DFT results

Within PBEsol, a (001)-oriented film of Ru (slab thickness of about 10 Å) is found to have a calculated band gap of 0.00 eV.
orthorhombic Cd$_2$SSe (space group Pmn2$_1$) was studied in rVV10, where its calculated band gap equals 0.47 eV.
The (100) surface of SrCl2 (space group Pnnm) (6.6 Å film) was studied in HSE06@PBE, where its calculated band gap equals 6.41 eV. Measurements on bulk SrCl2 (Fm-3m) find a band gap of 7.5 eV.
Within PBE, the (11-20) rhombohedral ZnSiN$_2$ surface (space group R3m) (6.1 Å thin film) is found to have a calculated band gap of 1.39 eV.
monoclinic Mo$_2$S$_3$Se (space group P2$_1$/m) was studied in r2SCAN+D3(BJ), where its calculated band gap equals 0.92 eV. Experiment gives Mo2S3Se (alloy, P63/mmc) an optical gap of 1.79 eV (1 layer, photoluminescence).
Within MS2, AlB2-type VB$_2$ is found to have a calculated band gap of 0.00 eV. As measured, it has a band gap of 0 eV (a metal, no gap).
Within LDA, the (010) orthorhombic ZnCd$_2$SeTe$_2$ surface (space group Imm2) (4.3 Å thin film) is found to have a calculated band gap of 1.44 eV.
monoclinic SnMg$_2$Br$_6$ (space group C2/m) was studied in PBE0@PBE, where its calculated band gap equals 4.08 eV.
The (110) surface of ScCoTe (space group F-43m) (8.6 Å film) was studied in PBE (remark: doubtful: the gap is so narrow that the bands may be crossed or inverted), where its calculated band gap equals 0.13 eV.
A (111)-oriented surface of cubic diamond (C) (10.3 Å film with H-terminated surfaces) was studied in HSE06@PBE, where its calculated band gap equals 3.44 eV. In the lab, C (diamond, Fd-3m) shows a band gap of 5.47 eV (undoped).
Within PBE, the (010) surface of Bi3SbS3Te3 (space group Cm) (4.2 Å film) is found to have a calculated band gap of 1.70 eV.
the (11-20) trigonal YLaO$_3$ surface (space group P-3m1) (7.5 Å thin film) was studied in HSE06@PBE, where its calculated band gap equals 4.10 eV.
Within PBEsol, Pt3Rh (space group Pm-3m) is found to have a calculated band gap of 0.00 eV.
the (11-20) rhombohedral Al$_2$PAs surface (space group R3m) (7.9 Å thin film) was studied in r2SCAN, where its calculated band gap equals 1.55 eV.
A two-dimensional (2D) nanosheet of monoclinic SnSSe (space group C2/m) (2-layer-thick film) was studied in HSE06, where its calculated band gap equals 1.61 eV. In experiments on SnSSe (alloy, P-3m1), the band gap is 1.59 eV (nanostructure, diffuse reflectance).
Within LDA, a two-dimensional (2D) nanosheet of rhombohedral ScSbSe$_2$Te (space group R3m) (2-layer-thick film) is found to have a calculated band gap of 0.43 eV.
Within SCAN, La4ScAlLu2O12 (space group Cm) is found to have a calculated band gap of 3.93 eV.
Within PBE, zinc-blende HfC (space group F-43m) is found to have a calculated band gap of 0.30 eV.
Within PBE0@PBE, rhombohedral Ga$_3$AlAsP$_3$ (space group R3m) is found to have a calculated band gap of 2.57 eV.
the (10-10) hexagonal GaSe surface (space group P6$_3$/mmc) (13.1 Å thin film) was studied in LDA, where its calculated band gap equals 0.00 eV. Experimentally, bulk GaSe (layered) has a band gap of 2.05 eV.
monoclinic AgNaH$_2$F$_4$ (space group C2/m) was studied in HSEsol, where its calculated band gap equals 4.44 eV.
Within WC, tetragonal CdTi (space group P4/nmm) is found to have a calculated band gap of 0.00 eV.
the (001) cubic KI surface (space group Fm-3m) (7.0 Å thin film) was studied in HSE06@PBE, where its calculated band gap equals 4.98 eV. Experiment gives bulk KI (rocksalt, Fm-3m) a band gap of 6.0 eV.
Within GW (G₀W₀@PBE), orthorhombic LiC (space group Immm) is found to have a calculated band gap of 5.51 eV.